Simulation summary

- triclinic LiTiO(PO4): DD-r2SCANH calculated band gap Eg 6.28 eV
- cubic pyrochlore Cd2Nb2O7: r2SCAN meta-GGA calculated band gap Eg 2.57 eV
- RbMgCl3 (space group Pm-3m): DD-r2SCANH with spin-orbit coupling calculated band gap Eg 7.97 eV
- 3R-MoS2 (space group R3m): HSE06 hybrid DFT calculated band gap Eg 1.42 eV
- Li3AgTe2 (space group I-42d): HSE06 hybrid DFT calculated band gap Eg 2.70 eV
- monoclinic PdSe2: r2SCAN+rVV10 calculated band gap Eg 0.00 eV; vs experiment: PdSe2 (Pbca): band gap 0.4 eV (powder, resistivity)
- Rb3ScAs2 (space group Ibam): HSE06 hybrid DFT calculated band gap Eg 1.27 eV
- PdCu5 (space group P-6m2): DFT (PBE) calculated band gap Eg 0.00 eV
- Be(NH2)2 (space group I-42d): an optimally tuned hybrid calculated band gap Eg 7.12 eV
- IrPtGe (space group Pnma): r2SCAN meta-GGA calculated band gap Eg 0.00 eV
- BaLuInO4 (space group Pnma): r2SCAN+rVV10 calculated band gap Eg 3.27 eV
- AcSBr (space group F-43m): HSE06 hybrid DFT calculated band gap Eg 4.23 eV